We ran DFT-HSE06 on WSi2O7 (space group Pmma) and found that its computed band gap Eg is 4.5 eV.

When Si39C41 (space group I-4) is calculated with DFT-r2SCAN, the computed band gap Eg is 1.7 eV.

As measured, Ag2CdGeS4 (Pna21) has a band gap of 2.32 eV (UV/vis/NIR diffuse reflectance). We ran r2SCAN+rVV10 on Ag2CdGeS4 (space group I-4) and found that its computed band gap Eg is 1.2 eV.

We ran r2SCAN+rVV10 on Cs2KIn4B4N4 (space group P-6m2) and found that its computed band gap Eg is 0.0 eV.

When SrCd2As2 (space group P-3m1) is calculated with HSE06 with spin-orbit coupling, the computed band gap Eg is 0.8 eV.

When Ba2PbMoO6 (space group P2_1/c) is calculated with DFT-HSE06, the computed band gap Eg is 2.1 eV.

When KNb3O8 (Cmcm) is measured, the band gap is 3.7 eV (powder). When KNb3O8 (potassium triniobate) (space group Cmcm) is calculated with DFT-HSE06, the computed band gap Eg is 4.2 eV.

We ran DD-r2SCANH with spin-orbit coupling on Tl2PbZrS4 (space group C2/c) and found that its computed band gap Eg is 1.4 eV.

When Ag3PbZn2O6 (space group C2/m) is calculated with r2SCANh, the computed band gap Eg is 0.0 eV.

We ran DFT-HSE06 on NiMnF8 (space group Imm2) and found that its computed band gap Eg is 2.7 eV.

In experiments on WO3 (γ, monoclinic I), the band gap is 2.6 eV (298 K). When WO3 (tungstic oxide) (space group R3c) is calculated with r2SCAN+U, the computed band gap Eg is 2.3 eV.

When Pa4HfV4Si3O28 (space group R3) is calculated with DFT-HSE06, the computed band gap Eg is 4.5 eV.